crystal	symmetry	system	theory	remark	volume [Å^3/atom]	experiment
rhombohedral Cr₃Te₄	R3̄	-	PBEsol	-	22	-
cubic PuZn₂	Fd3̄m	-	HSE06	-	20	volume = 19.47 Å³/atom (diffraction)
tetragonal Sc₈TeS₃	I4mm	-	PBEsol	-	21	-
triclinic ZnGaAlSe₃Te	P1	-	N12	-	25	-
orthorhombic Hf₃ZrC₃N	Amm2	-	r2SCAN	-	12	-
tetragonal CO₂	P4₂/mnm	at 0.5 GPa	PET-OMAD-S+D3(BJ) (machine-learned potential)	-	14	CO2 (Pa-3) at ambient pressure: volume = 14.82 Å³/atom (150 K, diffraction)
tetragonal C₄H₈I₄Sn	P4̄2₁c	ε_biax = +1.5% in the (110) plane	MACE-MPA-0+D3(BJ) (machine-learned potential)	doubtful: it relaxed to a cell whose proportions differ from the given one's by over 8%	19	unstrained C4H8I4Sn (P-421c): volume = 19.25 Å³/atom (298 K, diffraction)
tetragonal NiCu₇	I4/mmm	-	optB86b-vdW	-	11	-
Mg	Im-3m	-	PBEsol	-	22	Mg (P63/mmc): volume = 23.24 Å³/atom (diffraction)
D019 V3Sn	P63/mmc	-	LDA	-	15	volume = 15.99 Å³/atom (diffraction)
tetragonal YNbO₄	-	-	LDA	-	12	YNbO4 (C2/c): volume = 12.22 Å³/atom (diffraction)
monoclinic C₂H₄N₂S₂	P2₁/c	at 3 GPa	HSE06+D3(BJ)	-	10	-
orthorhombic Mn₅Ru	Amm2	-	SevenNet-0 (machine-learned potential)	-	11	-
hexagonal YRu₃AlSn	P6₃/mmc	-	PBEsol	-	18	-
orthorhombic Ag₃Pd₃InSb	Imm2	ε_biax = -1.2% in the (010) plane	PET-OMat-S (machine-learned potential)	-	18	-
HfTa3C2	C2/m	-	PET-MAD-S 1.6 (machine-learned potential)	-	14	-